DFT results

[WC] ScGaN2 (R-3m), +1% biaxial strain in the (0001) plane: calculated electronic band gap = 1.40 eV
[revPBE] rock-salt TaC (No. 225), +1% equibiaxial strain in (001): calculated electronic band gap = 0.00 eV
[GW (G0W0 from PBE)] cubic BaF₂, pressurized to 10 GPa: calculated electronic band gap = 10.05 eV [measured: BaF2 (cubic fluorite, Fm-3m) at ambient pressure: band gap 11.0 eV]
[PBEsol+D3(BJ)] NaN3 (R-3m), +1% uniaxial strain along [11-20]: calculated electronic band gap = 4.01 eV
[WC] tetragonal Lu₂VPO₈ (No. 119): calculated electronic band gap = 3.03 eV
[DFT-LDA] orthorhombic rubidium platinum telluride (Rb₂PtTe₂) (No. 71): calculated electronic band gap = 0.82 eV
[GGA-PBE] SrC2 (I4/mmm), on the lattice of CaC2: calculated electronic band gap = 1.05 eV
[GGA-PBEsol] monoclinic GaAl₂AsSb₂ (No. 8): calculated electronic band gap = 0.74 eV
[r²SCAN+D4] cubic GaSb: calculated electronic band gap = 0.48 eV [measured: band gap 0.73 eV (zincblende, 300 K)]
[HSE06@PBE] c-BN, -1% equibiaxial strain in (111): calculated electronic band gap = 5.85 eV [measured: unstrained BN (cubic, F-43m): band gap 6.4 eV]
[GW (G0W0 from LDA)] tetragonal yttrium gallium nitride (YGaN₂) (No. 115), pressurized to 7.5 GPa: calculated electronic band gap = 1.43 eV
[GGA-PBE] cubic zirconium platinum germanide (ZrPtGe) (No. 216), +2% equibiaxial strain in (111), other strain components zero: calculated electronic band gap = 1.00 eV
[GFN1-xTB (tight binding)] tetragonal silver mercury iodide (Ag₂HgI₄) (No. 111): calculated electronic band gap = 3.24 eV [measured: Ag2HgI4 (I-4): band gap 2.45 eV (nanostructure, diffuse reflectance)]
[r²SCAN] rock-salt BaTe, -1% equibiaxial strain in (001): calculated electronic band gap = 1.95 eV
[GW (G0W0 from PBE)] wurtzite AlN (P63mc), at 20 GPa: calculated electronic band gap = 6.62 eV [measured: AlN (P63mc) at ambient pressure: band gap 6.02 eV]
[r²SCAN] cubic ordered In₀.₅Al₀.₅ (No. 227): calculated electronic band gap = 0.00 eV
[AM05] ZrC (Fm-3m), on the lattice of TaC: calculated electronic band gap = 0.00 eV
[GGA-PBEsol] zinc-blende InP (F-43m): calculated electronic band gap = 0.57 eV [measured: band gap 1.3 eV (p-type)]
[GGA-PBE] β-AgI (P63mc), at 4 GPa: calculated electronic band gap = 1.36 eV [measured: AgI (wurtzite, P63mc) at ambient pressure: band gap 2.8 eV (300 K)]
[r²SCAN0] zinc-blende ZnTe: calculated electronic band gap = 3.35 eV [measured: band gap 2.26 eV (298 K)]
[GW (G0W0 from PBE)] brucite MgH2O2 (P-3m1): calculated electronic band gap = 7.62 eV
[GGA-PBEsol] tetragonal ordered Li₂Se₀.₅S₀.₅ (No. 123): calculated electronic band gap = 2.80 eV
[HSE] fluorite CdF₂ (No. 225), +2.25% equibiaxial strain in (001), other strain components zero: calculated electronic band gap = 5.03 eV [measured: unstrained CdF2 (cubic fluorite, Fm-3m): band gap 8.0 eV]
[DFT-LDA] magnesite (MgCO₃) (No. 167), +1.6% equibiaxial strain in (10-10), other strain components zero: calculated electronic band gap = 5.00 eV
[WC] tetragonal LaC₂ (No. 139), +2.4% equibiaxial strain in (001), other strain components zero: calculated electronic band gap = 0.00 eV [measured: unstrained LaC2 (I4/mmm): band gap 0 eV (a metal, no gap)]
[GGA-PBE] tetragonal ordered Mg₀.₅Zn₀.₅Te (No. 115), -3% equibiaxial strain in (001): calculated electronic band gap = 1.55 eV
[GW (G0W0 from LDA)] trigonal Al₃PAs₂ (No. 156): calculated electronic band gap = 1.79 eV
[r²SCAN+SOC] tetragonal TiGa₂ intermetallic (No. 139), same cell size and shape as TiAl₂: calculated electronic band gap = 0.00 eV
[optB88-vdW] B11 ZrAg (P4/nmm), at 6 GPa: calculated electronic band gap = 0.00 eV
[PBE0@PBE] GeSi7 (I-42m): calculated electronic band gap = 1.65 eV
[GGA-PBEsol] trigonal ordered Mg₀.₅Zn₀.₅O (No. 156), +1.5% equibiaxial strain in (0001), other strain components zero: calculated electronic band gap = 1.66 eV [measured: Mg0.5Zn0.5O (alloy, P63mc): band gap 4.5 eV (film)]
[GW (G0W0 from PBE)] rock-salt CsH (No. 225): calculated electronic band gap = 4.20 eV [measured: band gap 4.4 eV (at zero pressure)]